First-principles data

Calculations on Bi2MnTe4 (space group R-3m) with HSEsol yield an average volume per atom of 31.1 Å³ per atom. Experiment gives it a volume of 31.69 Å³/atom (diffraction).
With optB86b-vdW, we obtain for GaInO3 II a computed bandgap energy of 1.47 eV. Experiment gives GaInO3 (β-Ga2O3 type, C2/m) a band gap of 3.3 eV (approximate).
Calculations on orthorhombic LaGaO3 (space group Pnma) with RPBE yield a low-frequency dielectric constant of 32.2. In the lab, LaGaO3 (Pnma) shows a static permittivity of 27 (by microwave measurement, on a polycrystal).
With vdW-DF-cx, we obtain for Tl2TeI6 (space group #14) an E_form of -0.36 eV atom⁻¹.
Calculations on ZnAs2 (space group P21/c) with PBE0 yield an average volume per atom of 23.6 Å³ per atom. In the lab, ZnAs2 (P21/c) shows a volume of 23.29 Å³/atom (diffraction).
Calculations on Rh3Nb (space group #221) with r2SCAN yield an E_form of -0.58 eV atom⁻¹.
With PBE0, we obtain for Mn2SiO4 (space group #62) a bulk modulus B_0 of 127 GPa. Measurements on Mn2SiO4 (Pnma) find a bulk modulus of 129 GPa.
With RPBE, we obtain for chalcopyrite LiGaTe2 (space group I-42d) an a-axis length of 6.509 Å and a c-axis lattice parameter of 12.147 Å. Experiment gives it a = 6.338, c = 11.701 Å (chalcopyrite, 300 K, powder XRD).
With AM05, we obtain for SrMg3SiN4 (space group I41/a) an a-axis length of 11.525 Å and a c-axis lattice parameter of 13.558 Å. As measured, SrMg3SiN4 (I41/a) has a = 11.495, c = 13.512 Å (293 K, diffraction).
Calculations on gamma′-AlNi3 with PBEsol yield an average volume per atom of 10.9 Å³ per atom.
Calculations on Hg3Se2Br2 (space group #12) with vdW-DF3-opt2 yield an average volume per atom of 29.1 Å³ per atom. Experimentally, it has a volume of 28.79 Å³/atom (diffraction).
With optB86b-vdW, we obtain for SrB4O7 (space group #31) a computed bandgap energy of 7.32 eV. Experiment gives it an optical gap of 10.33 eV (orthorhombic Pmn21, optical absorption edge).
Calculations on zinc-blende BP (space group F-43m) (on the r2SCAN structure) with AFQMC, under hydrostatic pressure (remark: in a supercell of 8 atoms, carried to the infinite crystal by the RPA) yield a bulk modulus B_0 of 169 GPa. Experimentally, it has a bulk modulus of 174 GPa (zinc blende, powder, 300 K, XRD in diamond anvil cell).
With r2SCAN, we obtain for monoclinic ZrO2 (space group P21/c) an E_form of -3.75 eV atom⁻¹. In the lab, ZrO2 (P21/c) shows a formation enthalpy of -261.5 kcal/mol (monoclinic, 298 K).
Calculations on NaCl-type UN with r2SCANh (remark: in its own antiferromagnetic order) yield a net magnetization of 0.00 μB per atom.
With BEEF-vdW, we obtain for Na7Co2O6 (space group C2/c) an E_form of -1.32 eV atom⁻¹.